1. Sc2HfIr3 [P4/mmm], (110)-oriented surface, 8.8 Å thick layer: r2SCAN calculated band-gap energy 0.00 eV
2. zircon-type ScVO4 [I41/amd]: r2SCAN calculated band-gap energy 3.02 eV [observed: optical gap 3.49 eV (77 K, lowest band of the luminescence excitation spectrum)]
3. Sc3NiAl5 [P-62m]: HSE06 calculated band-gap energy 0.00 eV
4. Ru4Pt [P63/mmc], (10-10)-oriented surface, 7.0 Å thick layer: r²SCAN+rVV10+SOC calculated band-gap energy 0.00 eV